Simulation summary

Formula & Space group & Case & Theory & Remark & Result & measured \\
\hline
LaPd2Ga intermetallic & R-3m, no. 166 & - & PET-OMAD-S (machine-learned potential) & - & lowest optical phonon at the zone centre (negative if imaginary) 57.45 cm⁻¹ & - \\
SrAg2AlGe & Imm2 & - & PBEsol & - & formation energy -0.34 eV/atom & - \\
magnesium hafnate (MgHfO3) & R-3, no. 148 & - & r2SCAN & - & density 7.266 g/cm³; mean distance to the nearest neighbour 2.033 Å; lattice constant a 5.303 Å; lattice constant c 14.12 Å; mean distance from the Mg site to its 6 nearest neighbours 2.135 Å & - \\
titanium yttrium sulfide (Ti2YS) & R3m, no. 160 & - & r2SCAN & - & lowest optical phonon at the zone centre (negative if imaginary) 66.60 cm⁻¹ & - \\
Cd4Zn3S5Te2 & R3m, no. 160 & +1% (0001) biaxial strain & TM & - & calculated band gap 0.00 eV & - \\
Ti & P6/mmm & +2.4% uniaxial strain along [1-100] & SG4 & - & calculated band gap 0.00 eV & unstrained Ti (hexagonal): band gap = 0 eV (a metal, no gap) \\
Mg3Hf2ZrIr3In3 & Imm2, no. 44 & - & PBEsol & doubtful & mean electron effective mass 1.06 m_e & - \\
Ag2CuRu & P4mm & - & HSE06 & without LO-TO splitting & highest zone-center phonon frequency 212 cm-1 & - \\
magnesium aluminum nitride (Mg6Al2N) & Fm-3m, no. 225 & lattice fixed to that of Mg6Ga2N & r2SCAN & - & mean distance to the nearest neighbour 2.318 Å; mean distance from the Al site to its 12 nearest neighbours 3.032 Å & - \\
BaRu2P2 & Fmmm & - & r2SCAN & - & lattice constant a 5.707 Å; lattice constant b 5.709 Å; lattice constant c 12.24 Å; density 6.688 g/cm³; mean distance to the nearest neighbour 2.539 Å; mean distance from Ba to its 22 nearest neighbours 3.700 Å & - \\
Rh5Au intermetallic & P4/mmm, no. 123 & - & HSE06 & without LO-TO splitting & highest zone-center phonon frequency 240 cm-1 & - \\
Ba4SbAs & Cmcm, no. 63 & - & r2SCAN & - & density 5.029 g/cm³; mean distance to the nearest neighbour 3.456 Å; lattice constant a 7.285 Å; lattice constant b 18.48 Å; lattice constant c 7.317 Å; mean distance from As to its 9 nearest neighbours 3.623 Å & - \\
Bi2OSeCl2 & Cm, no. 8 & - & r2SCAN+D3(BJ) & - & volume 24.8 Å³/atom & - \\
barium hafnium tantalum oxide (Ba2HfTaO6) & P4/mmm, no. 123 & - & MACE-MPA-0 (machine-learned potential) & - & bulk modulus 153 GPa & - \\
yttrium vanadium sulfide (YVS4) & I41/a, no. 88 & - & PBE0-1/3+SOC & - & volume 21.4 Å³/atom & - \\
InAl4N5 & R-3m & +1.6% biaxial strain in the (0001) plane, other dimensions held & HSE06 & - & calculated band gap 3.99 eV & Al0.8In0.2N (alloy, P63mc): band gap = 4.24 eV (film, along c, 300 K, spectroscopic ellipsometry) \\